| crystal | space group | case | method | remark | result | lab value |
|---|---|---|---|---|---|---|
| Li2Cd2BrCl5 | P1, No. 1 | - | MACE-MPA-0 (machine-learned potential) | - | E_form -1.44 eV atom⁻¹ | - |
| WC-type molybdenum monocarbide | - | (10-10) in-plane biaxial strain of +2% | PBEsol | - | density of electronic states g(E) within roughly 0.2 eV on either side of the Fermi level 0.221 states/eV per atom; average electron speed at the Fermi level 5.385 10⁵ m/s; E(ε) − E(0) 19.70 meV atom⁻¹; average of the two in-plane principal stresses (tension taken as positive) 15.13 GPa | - |
| Ag6CuNiIn4 | Cm, No. 8 | - | HSE06 | - | ΔH_mix relative to Ag3CuIn2 (Amm2) and Ag3NiIn2 (Amm2) 0.413 meV atom⁻¹ | - |
| V2Ru3In | P4/mmm, No. 123 | - | HSE06 | - | volume 14.4 Å³ per atom | - |
| Mg3HgS2Se2 | R3m, No. 160 | using the Cd3HgS2Se2 cell parameters | r²SCAN | - | lowest optical-branch frequency at the BZ center (negative for an imaginary mode) 29.92 cm^-1 | - |
| beta-iron monoboride | Pnma, No. 62 | - | PBEsol | - | volume 7.7 Å³ per atom | volume = 8.23 Å³/atom (300 K, diffraction) |
| WMoSn | I4/mmm, No. 139 | (001) in-plane biaxial strain of +1% | PBEsol | - | volume 18.6 Å³ per atom | - |
| Hf2ZrS4Te2 | P3m1, No. 156 | under 2 GPa pressure | rVV10 | - | lowest optical-branch frequency at the BZ center (negative for an imaginary mode) 23.86 cm^-1 | - |
| AlB4N5 | I-4m2, No. 119 | -1% [110] uniaxial strain | PBEsol | - | lowest optical-branch frequency at the BZ center (negative for an imaginary mode) 240.5 cm^-1; lattice thermal conductivity (κxx + κyy + κzz)/3 at 300 K 253.9 W m⁻¹ K⁻¹; 300 K lattice thermal conductivity (LTC) transverse to the c axis 313.3 W m⁻¹ K⁻¹; average κL at 300 K (isotopically pure) 294.5 W m⁻¹ K⁻¹ | - |
| RhAl3 | Pm-3m, No. 221 | - | LDA (VWN) | - | calculated bandgap 0.00 eV | - |
| SrCdBiF | P4/nmm | -2% uniaxial strain along [110] | r2SCAN+D3(BJ)-ATM | - | volume 24.1 Å³ per atom | - |
| 4H-SnS2 | P63mc | +5.4% shear strain between [0001] and [1-100] | PBEsol+D3 | - | E(ε) − E(0) 2.451 meV atom⁻¹; shear stress component 0.572 GPa | - |
| Mg2NbPd3 | P4/mmm | - | HSE06 | - | C33 165.7 GPa; C44 79.92 GPa; νH 0.289; longitudinal wave speed cL in a polycrystal 5.105 km/s; S-wave velocity of the polycrystalline material 2.783 km/s; elastic Debye temperature θD 368.8 K | - |
| HfZrSi2O8 | I-4, No. 82 | (001) in-plane biaxial strain of +1.2% | r²SCAN | - | volume 9.9 Å³ per atom | - |
| Cd2Fe3Si | R-3m | - | rVV10+SOC | - | net magnetization 0.99 Bohr magnetons per atom | - |
| Zn3SeTe2 | P3m1 | - | r²SCAN | without LO-TO splitting | highest-frequency Γ mode without LO–TO splitting 216 cm^-1 | - |